DFT results

Task: estimate the SevenNet-l3i5 (machine-learned potential) result for BiNbLi2O6 (R-3).
Answer: elastic stiffness constant C44 72.90 GPa, νH 0.273, speed of sound (longitudinal, polycrystalline) 5.957 km/s, speed of sound (shear waves, polycrystal) 3.329 km/s and Debye temperature from elastic constants 485.5 K

Q: What does PBE give for YScAlN3 (P3m1)?
A: The compression modulus is 190 GPa.

Q: What does HSE06@PBE give for Sn4Ge4Se7Te (Pm)?
A: The calculated largest energy gap near the Fermi level is 1.077 eV and the calculated E_LUMO − E_HOMO is 1.077 eV.

Q: What does PBE give for a neutral Au vacancy in AuSb2 (Pa-3) (24-atom cell)?
A: The mean outward displacement of first-shell atoms from the defect site is -0.210 angstrom and the largest host-atom relaxation distance is 0.255 angstrom.

Task: estimate the HSE06@PBE result for rocksalt PbS (0 0 1) (Fm-3m) (14.6 Å slab).
Answer: calculated lowest direct bandgap 1.020 eV
As measured, bulk PbS (rocksalt, Fm-3m) has a smallest direct gap of 0.41 eV (300 K).

Task: estimate the PBE+D3(BJ) result for Bi substituting for Ti in TiSnS4 (P2/m) (1 in 4).
Answer: a 5.611 angstrom, lattice parameter b 3.599 angstrom, length of lattice vector c 6.322 angstrom, average distance from the impurity site to the 6 nearest atoms 2.723 angstrom and per-atom volume change ΔV/V0 3.907 %

Q: What does PET-MAD-S 1.6 (machine-learned potential) give for half-Heusler PtYSb?
A: The average volume per atom is 23.7 Å³/atom.
In experiments on PtYSb (F-43m), the volume is 23.05 Å³/atom (diffraction).

Q: What does r2SCAN give for a substitutional phosphorus impurity at the germanium site in Si2CGe (P3m1) (substituted fraction x = 1/9)?
A: The substitution energy E_sub is -0.73 eV.